{"compound": "rhombohedral ZnSiN2", "space_group": "R3m, rhombohedral", "method": "PET-OMat-S (machine-learned potential)", "remark": "without LO-TO splitting", "highest phonon wavenumber at q = 0 (without LO–TO splitting) [1/cm]": 984}
{"compound": "tetragonal Nb2Pd", "space_group": "P4/nmm, tetragonal", "system": "at 2 GPa", "method": "DFT-HSE06", "computed energy gap [eV]": 0.00}
{"compound": "tetragonal ZrZn2Si", "space_group": "P4/mmm, tetragonal", "method": "DFT-HSE06", "Debye temperature from elastic wave velocities [K]": 444.9}
{"compound": "high-pressure clinoenstatite (MgSiO3)", "system": "at 4 GPa", "method": "DFT-PBEsol", "remark": "without LO-TO splitting", "highest phonon wavenumber at q = 0 (without LO–TO splitting) [1/cm]": 1068, "measured": "MgSiO3 (R-3) at ambient pressure: highest zone-centre phonon 802 cm⁻¹ (powder, 293 K, Raman spectroscopy)"}
{"compound": "trigonal V4ZrS5Se5", "space_group": "P3m1, trigonal", "method": "PBEsol+SOC", "magnetic moment [μB per atom]": 0.25}
{"compound": "tetragonal LaAu4", "space_group": "I4/mmm, tetragonal", "method": "PET-OMat-S (machine-learned potential)", "remark": "without LO-TO splitting", "highest phonon wavenumber at q = 0 (without LO–TO splitting) [1/cm]": 158}
{"compound": "rhombohedral CaPbF6", "space_group": "R-3, rhombohedral", "method": "DFT-r2SCAN", "remark": "doubtful: two programs disagree under PBEsol", "min. optical phonon freq. at Γ (imag. as negative) [1/cm]": -41.35}
{"compound": "1T-VSe2", "space_group": "P-3m1", "method": "DFT-PBEsol", "density of electronic states g(E) within roughly 0.2 eV on either side of the Fermi level [states/eV per atom]": 0.617, "mean magnitude of the group velocity on the Fermi surface [10⁵ m/s]": 2.959, "spin polarization near the Fermi level [%]": 1.65, "highest spin moment of any atom [Bohr magnetons]": 0.586}